Calculated properties

Experimentally, Mo2S3 (P21/m) has a volume of 16.48 Å³/atom (diffraction). r2SCAN gives Mo2S3 (space group P21/m) a volume of 17 Å³/atom.